DFT results

[r²SCAN] tetragonal AgCuIn (space group I4mm, no. 107), +0.5% uniaxial strain along [001]: density of states within about 0.2 eV of the Fermi level = 0.234 states/eV per atom, mean Fermi velocity = 12.66 10⁵ m/s
[PBEsol] ThMnSe3 (space group Cmcm) (remark: not the ground state): density of states within about 0.2 eV of the Fermi level = 0.217 states/eV per atom, spin polarisation near the Fermi level = 29.01 %, largest spin moment on one atom = 4.013 μB
[PBE] orthorhombic Na6CTe (space group Pmmm, no. 47): density of states within about 0.2 eV of the Fermi level = 0.259 states/eV per atom
[WC] D022 VAl3 (space group I4/mmm), +3.6% biaxial strain in the (001) plane: density of states within about 0.2 eV of the Fermi level = 0.274 states/eV per atom, mean Fermi velocity = 1.867 10⁵ m/s
[r²SCAN] delta-WC: density of states within about 0.2 eV of the Fermi level = 0.135 states/eV per atom
[PBE] ZrN (space group P63/mmc), started as P-3m1: density of states within about 0.2 eV of the Fermi level = 0.271 states/eV per atom, energy relative to the rocksalt structure = 47.43 meV/atom
[RPBE] cubic LaFeO3 (space group Pm-3m, no. 221): density of states within about 0.2 eV of the Fermi level = 0.482 states/eV per atom, spin polarisation near the Fermi level = -63.84 %, largest spin moment on one atom = 2.444 μB [experiment: LaFeO3 (orthorhombic perovskite, Pnma): ordered moment 4.6 μB (for Fe)]
[PBE] Cu: density of states within about 0.2 eV of the Fermi level = 0.307 states/eV per atom, mean Fermi velocity = 10.79 10⁵ m/s, shear modulus (Hill average) = 51.50 GPa, Young's modulus (Hill average) = 137.9 GPa, elastic constant C11 = 177.8 GPa, elastic constant C12 = 124.3 GPa [experiment: shear modulus 46 GPa (fcc), Young's modulus 130 GPa (fcc, 298 K), C11 168 GPa (single crystal, 300 K), C12 122 GPa (cubic, 298 K)]
[rev-vdW-DF2] monoclinic CoCuTe3 (space group C2/m, no. 12), +2% biaxial strain in the (001) plane, other dimensions held: density of states within about 0.2 eV of the Fermi level = 0.843 states/eV per atom, spin polarisation near the Fermi level = -24.34 %, largest spin moment on one atom = 0.714 μB, energy relative to the unstrained cell = 8.368 meV/atom, mean in-plane stress, positive in tension = 2.910 GPa
[PBEsol] monoclinic ordered Hf0.5Ti0.5Si0.5Ge0.5 (space group Pm, no. 6), -3% biaxial strain in the (001) plane, other dimensions held: density of states within about 0.2 eV of the Fermi level = 0.315 states/eV per atom, mean in-plane stress, positive in tension = -12.24 GPa
[PBE+rVV10L] V2H (space group C2/m), +1% biaxial strain in the (001) plane: density of states within about 0.2 eV of the Fermi level = 0.694 states/eV per atom, mean Fermi velocity = 3.494 10⁵ m/s
[LDA] Ni4AgCuSn2 (space group P4/mmm), +0.75% shear strain between [100] and [001]: density of states within about 0.2 eV of the Fermi level = 0.612 states/eV per atom
[PBEsol] Mn2RuPt (space group P4/mmm), at 2 GPa: density of states within about 0.2 eV of the Fermi level = 0.781 states/eV per atom, spin polarisation near the Fermi level = 39.31 %, largest spin moment on one atom = 3.309 μB
[PBE] PdNi2 (space group P-3m1): density of states within about 0.2 eV of the Fermi level = 1.542 states/eV per atom, mean Fermi velocity = 2.704 10⁵ m/s, spin polarisation near the Fermi level = -76.51 %, largest spin moment on one atom = 0.767 μB
[PBE+D4] cubic BaHg (space group Pm-3m, no. 221), +2% biaxial strain in the (001) plane: density of states within about 0.2 eV of the Fermi level = 0.716 states/eV per atom, mean Fermi velocity = 6.490 10⁵ m/s, mean in-plane stress, positive in tension = 0.990 GPa
[LAK] V2SeS (space group Imm2): density of states within about 0.2 eV of the Fermi level = 0.803 states/eV per atom, mean Fermi velocity = 3.162 10⁵ m/s
[PBEsol] orthorhombic ordered Ga0.125Al0.875 (space group Cmmm, no. 65), -3% uniaxial strain along [010], other dimensions held: density of states within about 0.2 eV of the Fermi level = 0.411 states/eV per atom
[PBEsol] Cr2SeTe (space group P-6m2): density of states within about 0.2 eV of the Fermi level = 0.739 states/eV per atom, mean Fermi velocity = 3.327 10⁵ m/s, spin polarisation near the Fermi level = 40.60 %, largest spin moment on one atom = 3.239 μB
[WC] HfZr2VN4 (space group P4mm): density of states within about 0.2 eV of the Fermi level = 0.513 states/eV per atom, spin polarisation near the Fermi level = 31.93 %, largest spin moment on one atom = 1.381 μB
[PBE+D4] fluorite-type LaH2 (space group Fm-3m), started as fluorite: density of states within about 0.2 eV of the Fermi level = 0.286 states/eV per atom, mean Fermi velocity = 5.562 10⁵ m/s
[r²SCAN] tetragonal MoAl3 (space group P4/mmm, no. 123), on the lattice of CoAl3: density of states within about 0.2 eV of the Fermi level = 0.450 states/eV per atom, mean Fermi velocity = 5.942 10⁵ m/s
[PBEsol] orthorhombic ordered TiSi0.5Ge0.5 (space group Pmmm, no. 47), +0.5% biaxial strain in the (001) plane: density of states within about 0.2 eV of the Fermi level = 0.618 states/eV per atom
[PBE+D4] hexagonal BiSb (space group P63mc, no. 186) (remark: doubtful): density of states within about 0.2 eV of the Fermi level = 0.293 states/eV per atom
[r²SCAN] cubic W2CoNi (space group Fm-3m, no. 225), at 6 GPa: density of states within about 0.2 eV of the Fermi level = 1.460 states/eV per atom